When Mn2O3 (R-3, No. 148) is calculated with r²SCAN, the largest atomic moment is 3.91 μB, the magnetisation is 0.00 T and the lead of parallel spins over the best other order is -80 meV per magnetic atom. Measurements on Mn2O3 (Pbca) find an ordered moment of 3.5 μB (for Mn, 2 K, neutron powder diffraction).

We ran r²SCAN on HfTiNb2 (Fm-3m, No. 225) and found that its largest atomic moment is 0.71 μB, its magnetisation is 0.18 T, its size of the spin polarisation at Fermi level is 9 % and its lead of parallel spins over the best other order is 29 meV per magnetic atom.

We ran r2SCAN+U on Li3Fe2O5 (C2/m, No. 12) and found that its largest atomic moment is 3.66 μB, its magnetisation is 0.00 T and its lead of parallel spins over the best other order is -96 meV per magnetic atom.

When cubic Laves phase LuCo2 is calculated with r²SCAN, the largest atomic moment is 1.50 μB, the magnetisation is 0.58 T, the size of the spin polarisation at Fermi level is 69 % and the lead of parallel spins over the best other order is 63 meV per magnetic atom.

We ran PBE+U on MgMn2F6 (R3, No. 146) and found that its largest atomic moment is 4.28 μB, its magnetisation is 0.00 T and its lead of parallel spins over the best other order is -12 meV per magnetic atom.

When Cs2NiAs2 (Cmcm, No. 63) is calculated with r2SCAN+rVV10 (remark: the magnetic order is undecided), the largest atomic moment is 0.24 μB, the magnetisation is 0.05 T, the size of the spin polarisation at Fermi level is 51 % and the lead of parallel spins over the best other order is 0.0 meV per magnetic atom.

We ran r²SCAN on SmMnSbO (P4/nmm, No. 129) (remark: 4f moments left out) and found that its largest atomic moment is 4.01 μB, its magnetisation is 0.00 T and its lead of parallel spins over the best other order is -348 meV per magnetic atom.

We ran GGA-PBEsol on LiNbO3-type LiOsO3 and found that its largest atomic moment is 0.53 μB, its magnetisation is 0.00 T, its size of the spin polarisation at Fermi level is 0.0 % and its lead of parallel spins over the best other order is -11 meV per magnetic atom.

We ran r²SCAN on SrErMg2 (P4/mmm) (remark: 4f moments left out) and found that its largest atomic moment is 0.11 μB, its magnetisation is 0.02 T, its size of the spin polarisation at Fermi level is 11 % and its lead of parallel spins over the best other order is 9 meV per magnetic atom.

When cubic SrCrO3 is calculated with r2SCAN+U, the largest atomic moment is 1.72 μB, the magnetisation is 0.00 T, the size of the spin polarisation at Fermi level is 0.0 % and the lead of parallel spins over the best other order is -44 meV per magnetic atom. In experiments on SrCrO3 (tetragonal perovskite, P4/mmm), the ordered moment is 0.8 μB (for Cr, minority tetragonal phase).

When Ba2N2Te (C2/m, No. 12) is calculated with r2SCAN+D3, the largest atomic moment is 0.06 μB, the magnetisation is 0.03 T, the size of the spin polarisation at Fermi level is 45 % and the lead of parallel spins over the best other order is 15 meV per magnetic atom.

When SrTc2Si2 (I4/mmm, No. 139) is calculated with r²SCAN, the largest atomic moment is 0.77 μB, the magnetisation is 0.00 T, the size of the spin polarisation at Fermi level is 0.0 % and the lead of parallel spins over the best other order is -9 meV per magnetic atom.

We ran r²SCAN on Sc2Fe3Si5 (P4/mnc, No. 128) (remark: the magnetic order is undecided) and found that its largest atomic moment is 0.43 μB, its magnetisation is 0.00 T, its size of the spin polarisation at Fermi level is 0.0 % and its lead of parallel spins over the best other order is -4 meV per magnetic atom.

We ran r2SCAN+rVV10 on Ba2NiTiO5 (P4/mmm, No. 123) and found that its largest atomic moment is 1.50 μB and its magnetisation is 0.19 T.

We ran r²SCAN on TiIn7 (Amm2, No. 38) and found that its largest atomic moment is 1.15 μB, its magnetisation is 0.08 T, its size of the spin polarisation at Fermi level is 1 % and its lead of parallel spins over the best other order is 27.2 meV per magnetic atom.

We ran r²SCAN on BaEuSiO4 (Pnma, No. 62) and found that its largest atomic moment is 6.78 μB, its magnetisation is 0.79 T and its lead of parallel spins over the best other order is 1 meV per magnetic atom.

When Y2Os2I (P-6m2, No. 187) is calculated with r2SCAN+rVV10 (remark: the magnetic order is undecided), the largest atomic moment is 0.03 μB, the magnetisation is 0.02 T, the size of the spin polarisation at Fermi level is 8 % and the lead of parallel spins over the best other order is 0.0 meV per magnetic atom.

When 1T-NbTe2 is calculated with r2SCAN+rVV10 (remark: the magnetic order is undecided), the largest atomic moment is 0.21 μB, the magnetisation is 0.00 T, the size of the spin polarisation at Fermi level is 0.0 % and the lead of parallel spins over the best other order is -2 meV per magnetic atom.

When ZrTiNb8 (P4/mmm, No. 123) is calculated with r²SCAN, the largest atomic moment is 0.69 μB, the magnetisation is 0.00 T, the size of the spin polarisation at Fermi level is 0.0 % and the lead of parallel spins over the best other order is -14.2 meV per magnetic atom.

When La3Po4 (I41/amd, No. 141) is calculated with r²SCAN (remark: the magnetic order is undecided), the largest atomic moment is 0.13 μB, the magnetisation is 0.03 T, the size of the spin polarisation at Fermi level is 35 % and the lead of parallel spins over the best other order is 3 meV per magnetic atom.

We ran r²SCAN on Eu4Pd7Ge6 (Im-3m, No. 229) and found that its largest atomic moment is 6.72 μB, its magnetisation is 0.00 T, its size of the spin polarisation at Fermi level is 0.0 % and its lead of parallel spins over the best other order is -4 meV per magnetic atom.

When Cs2YSe6 (R-3) is calculated with r2SCAN+rVV10, the largest atomic moment is 0.08 μB, the magnetisation is 0.04 T, the size of the spin polarisation at Fermi level is 76 % and the lead of parallel spins over the best other order is 4.3 meV per magnetic atom.

When CeNiP (P63/mmc) is calculated with r²SCAN, the largest atomic moment is 0.82 μB, the magnetisation is 0.21 T, the size of the spin polarisation at Fermi level is 68 % and the lead of parallel spins over the best other order is 22 meV per magnetic atom.

When ThPaW2B4 (Pmn21) is calculated with r²SCAN (remark: the magnetic order is undecided), the largest atomic moment is 0.08 μB, the magnetisation is 0.02 T, the size of the spin polarisation at Fermi level is 4 % and the lead of parallel spins over the best other order is 1 meV per magnetic atom.

We ran r²SCAN on Ti3Cu (P4/mmm, No. 123) and found that its largest atomic moment is 1.16 μB, its magnetisation is 0.75 T, its size of the spin polarisation at Fermi level is 18 % and its lead of parallel spins over the best other order is 35 meV per magnetic atom.

We ran r2SCAN+U on Li3CrO2F2 (R-3m, No. 166) and found that its largest atomic moment is 2.40 μB, its magnetisation is 0.00 T and its lead of parallel spins over the best other order is -59 meV per magnetic atom.

We ran r2SCAN+rVV10 on LaH (R-3m, No. 166) and found that its largest atomic moment is 0.12 μB, its magnetisation is 0.17 T and its size of the spin polarisation at Fermi level is 21 %.

We ran r²SCAN on Cd3CrSe4 (P-42m, No. 111) (remark: the magnetic order is undecided) and found that its largest atomic moment is 3.46 μB, its magnetisation is 0.00 T, its size of the spin polarisation at Fermi level is 0.0 % and its lead of parallel spins over the best other order is -0.6 meV per magnetic atom.

When Cu2Mg(BO3)2 (Pnnm, No. 58) is calculated with r²SCAN, the largest atomic moment is 0.68 μB, the magnetisation is 0.00 T and the lead of parallel spins over the best other order is -37 meV per magnetic atom.

When Sc3MoC4 (Immm, No. 71) is calculated with r²SCAN, the largest atomic moment is 0.33 μB, the magnetisation is 0.00 T, the size of the spin polarisation at Fermi level is 0.0 % and the lead of parallel spins over the best other order is -9 meV per magnetic atom.

We ran r²SCAN on Sr2MnSi2O7 (P-421m, No. 113) and found that its largest atomic moment is 3.99 μB, its magnetisation is 0.00 T and its lead of parallel spins over the best other order is -3 meV per magnetic atom.

We ran r2SCAN+rVV10 on Rb2MnGeCl6 (Amm2, No. 38) and found that its largest atomic moment is 4.35 μB, its magnetisation is 0.00 T and its lead of parallel spins over the best other order is -43.8 meV per magnetic atom.